Within r2SCAN, a H interstitial in D023-ZrGa₃ (space group I4/mmm) is found to have a binding energy of one added H atom of -0.70 eV, a volume that one added H atom takes up of 3.4 Å³ and a change of the cell's net moment with one H atom added of 0.00 μB. Within r2SCAN, the (112) surface of Pt6ZnAl (space group P4/mmm) (remark: on (112), with the saddle 0.08 eV below the gas) is found to have a barrier to splitting gaseous H2O in r2SCAN of 0.00 eV. orthorhombic Ca2 Ge4 Zr3 (space group Pnma) was studied in r2SCAN, where its volume equals 21.6 Å³/atom. hexagonal C19 W18 (space group P6̄) was studied in r2SCAN, where its bulk modulus equals 352 GPa. The (001) surface of tetragonal Ge1 O7 V2 (space group P4̄2₁m) was studied in r2SCAN, where its ionization energy equals 8.77 eV. trigonal Cu8 Ni10 O1 (space group P3̄m1) was studied in r2SCAN, where its energy of formation equals -0.02 eV/atom. Within r2SCAN, Sc12Co6Pb (space group Im-3) is found to have a volume of 19.2 Å³/atom. orthorhombic Nb2 Pd1 Se6 (space group Cmc2₁) was studied in rev-vdW-DF2, where its energy of formation equals -0.70 eV/atom. Within r2SCAN, V2W3MoO17 (space group P-1) is found to have a theoretical band gap of 2.15 eV. Within r2SCAN, the (11-20) surface of Ba3NTe (space group P63/mmc) is found to have a surface energy of 0.12 J/m2. Within r2SCAN, rhombohedral O9 Sc4 Sr3 (space group R3) is found to have a shear modulus of 63 GPa and a Young's modulus of 163 GPa. Within r²SCAN+rVV10, monoclinic B1 Cu1 F6 (space group P2₁/c) is found to have a largest atomic moment of 1.15 μB, a magnetisation of 0.00 T and a lead of parallel spins over the best other order of -91 meV per magnetic atom. The (108) surface of tetragonal Ag1 Ba4 Cu3 F4 S4 (space group P4/nmm) was studied in r2SCAN, where its surface energy equals 0.46 J/m2. Within HSE06, orthorhombic plumbous oxide (PbO) (space group Ibam) is found to have a theoretical least direct gap of 3.33 eV. When PbO (P4/nmm) is measured, the smallest direct gap is 2.84 eV (300 K, optical absorption). orthorhombic Co1 Mn2 Sn1 (space group Imm2) was studied in r2SCAN, where its net moment equals 0.00 μB/atom. Experiment gives Co1 Mn2 Sn1 (F-43m) a saturation moment per atom of 0.745 μB (polycrystal, 5 K, SQUID). Within r²SCAN+U, calcite-type iron(III) borate (space group R3̄c) is found to have an overpotential of oxygen evolution of 1.10 V, a free energy of the step from OH to O of 2.33 eV, a free energy of adsorbed OH of 2.05 eV and a distance from 1.6 eV of the free energy of the step from OH to O of 0.73 eV. Within r²SCAN+U+rVV10, LiCuO2 (space group R-3m) is found to have a shear modulus of 85 GPa and a Young's modulus of 211 GPa. Within r2SCAN, orthorhombic Ho1 Pd2 Si1 (space group Pnma) is found to have a volume of 17.3 Å³/atom. monoclinic F32 H1 K15 N16 O16 (space group Cm) was studied in r²SCANh, where its net moment equals 0.00 μB/atom. Within r2SCAN, monoclinic Mg1 O10 Ti5 (space group P2₁/m) (remark: the magnetic order is undecided) is found to have a net moment of 0.12 μB/atom. triclinic Ag1 Bi12 In19 O48 (space group P1) was studied in r²SCANh, where its volume equals 14.9 Å³/atom. Within HSE06, monoclinic Ag2 Cd1 S2 Se2 Sn1 (space group C2) is found to have a theoretical band gap of 1.02 eV. Within PBEsol, cubic Cu6 Na4 P16 Zn1 (space group I4̄3m) is found to have a net moment of 0.00 μB/atom. orthorhombic C2 N1 Ti3 (space group Immm) was studied in r2SCAN, where its net moment equals 0.00 μB/atom. hexagonal tantalum dioxide fluoride (TaO₂F) (space group P6̄m2) was studied in r2SCAN, where its shear modulus equals 72 GPa and its Young's modulus equals 178 GPa. Within the study of doping limits (r²SCAN, against HSE06's band edges), Be4Se3S (space group P-43m) is found to have a p-type doping limit above the valence-band top of -0.57 eV and a n-type doping limit below the conduction-band bottom of 0.21 eV. cubic Ga1 Se4 Te4 V4 (space group F4̄3m) was studied in r²SCAN+rVV10, where its volume equals 23.4 Å³/atom. The (110) surface of monoclinic Al8 Ba2 S13 (space group Pm) was studied in r2SCAN, where its surface energy equals 0.52 J/m2. Within r2SCAN, trigonal niobium subnitride (Nb₂N) (space group P3̄m1) is found to have an energy of formation of -0.92 eV/atom. When Nb2N (hexagonal, P63/mmc) is measured, the formation enthalpy is -253.1 kJ/mol (298 K). Within r²SCAN+rVV10, the (331) surface of Ga7AlAs8 (space group F-43m) (remark: may be polar) is found to have a surface energy of 1.07 J/m2. monoclinic Cu1 La1 Mo2 O8 (space group C2) was studied in r2SCAN, where its volume equals 13.5 Å³/atom. Within r²SCAN+rVV10, the (100) surface of half-Heusler ZrNiGe (spin polarisation off) is found to have a surface energy of 2.38 J/m2.